Calculated properties

r2SCAN run on LuNiSi₃ (#65) finished: calculated VBM–CBM gap = 0.0 eV
r2SCAN run on Mn₅Co₂PtAs₂ (#131) finished: magnetic moment per atom = 0.0 μ_B/atom
r2SCAN run on K₅Mo₃Re₈O₃₁ (#38) finished: mean atomic volume = 12 Å^3/atom
PBE run on spinel mercury chromite finished: D_calc = 7.29 g/cm3, energy above the lowest-energy combination of other phases = 164 meV per atom, cohesion energy = 4.45 eV/atom [experiment: density 7540 kg/m³ (cubic F)]
PBEsol run on Li₂TcO₃ (#12) finished: frontier d-band width W = 1.49 eV, magnitude of the largest tight-binding hopping matrix element of the frontier d bands = 0.424 eV, variation in orbital energy among the frontier d orbitals = 0.13 eV
r2SCAN run on Na₂RuF₆ (#162) finished: magnetic moment per atom = 0.0 μ_B/atom
r2SCAN run on Eu₂LuBe₂Si₄ (#38) finished: mean atomic volume = 19 Å^3/atom
r2SCAN+rVV10 run on tolbachite (copper(II) chloride) finished: modulus of rigidity (G) = 12 GPa, Young's modulus (Y) = 32 GPa
GW (G₀W₀@r2SCAN) run on BaB2O4 (P21/c), start: r²SCAN finished: calculated VBM–CBM gap = 8.5 eV [experiment: BaB2O4 (β, R3c): band gap 6.24 eV (single crystal, 298 K, indirect, optical absorption edge)]
PBE run on Rb2PbBr6 (Fm-3m) finished: magnetic moment per atom = 0.0 μ_B/atom
r2SCAN+rVV10 run on geikielite (MgTiO3) (R-3) finished: modulus of rigidity (G) = 97 GPa, Young's modulus (Y) = 247 GPa
PBE run on ScIrSn (#189) finished: enthalpy of formation = -0.8 eV/atom
an optimally tuned hybrid (PBE-based) run on Y₂MgGeO₆ (#14) finished: tuned short-range exact-exchange admixture = 27.9 %, spread of the Wannier function used for tuning = 1.07 Å²
r2SCAN run on La₂GaGe₂ (#38) finished: energy above the lowest-energy combination of other phases = 10 meV per atom
r2SCAN run on Sr₂MnNbO₆ (#139) finished: magnetic moment per atom = 0.0 μ_B/atom
PBE run on Ba3NiTa2O9 (P-3m1) finished: mean atomic volume = 14 Å^3/atom [experiment: volume 13.53 Å³/atom (diffraction)]
PBE run on CrTi₂MoO₈ (#44) finished: enthalpy of formation = -2.5 eV/atom
r2SCAN run on UPtAs (#194) finished: enthalpy of formation = -1.0 eV/atom
HSE06 run on CuInSnS4 (Imma) finished: calculated VBM–CBM gap = 1.3 eV [experiment: CuInSnS4 (alloy, Fd-3m): band gap 1.52 eV (UV-vis-NIR spectroscopy)]
r2SCAN run on ScMnC₂ (#129) finished: magnetic moment per atom = 0.0 μ_B/atom
HSE06 run on RbIn₂NbSe₆ (#1) finished: calculated smallest valence-to-conduction band separation at the same k-point = 2.10 eV
r2SCAN run on Mn2Ni3Si (P63/mmc) finished: D_calc = 7.29 g/cm3, energy above the lowest-energy combination of other phases = 0 meV per atom, cohesion energy = 4.62 eV/atom, electronic DOS g(E_F) = 0.55 per eV per atom
PET-OMATPES, in a cluster expansion on structures that the potential relaxed and DFT didn't run on CeMg₅As₄ (#164), pair: Ce Mg finished: cluster-expansion ordering energy based on a machine-learned interatomic potential = 127 meV per atom
rev-vdW-DF2 run on InOBr (Pmmn) finished: D_calc = 5.37 g/cm3, energy above the lowest-energy combination of other phases = -1 meV per atom
r2SCAN+rVV10 run on In₂Po₂Se (#9) finished: mean atomic volume = 35 Å^3/atom
r2SCAN run on Ga₂AlN₃ (#36) finished: D_calc = 5.22 g/cm3, energy above the lowest-energy combination of other phases = 1 meV per atom, cohesion energy = 4.92 eV/atom
r2SCAN+U run on Na₂CuFeF₆ (#225) finished: mean atomic volume = 13 Å^3/atom
HSE06 run on RaBaTh₂O₆ (#44) finished: calculated VBM–CBM gap = 5.0 eV
r2SCAN+D4 run on NbI3Br (Cmc21) finished: enthalpy of formation = -0.7 eV/atom
r2SCAN run on Zr₃Os₃AlSi₂ (#189) finished: calculated VBM–CBM gap = 0.0 eV
PBE run on K₂NaGaAs₂ (#72) finished: D_calc = 3.13 g/cm3, energy above the lowest-energy combination of other phases = -55 meV per atom, cohesion energy = 2.41 eV/atom [experiment: density 3.25 g/cm³ (X-ray density)]
HSE06 run on VO (vanadium monoxide) (#189) finished: magnetic moment per atom = 0.0 μ_B/atom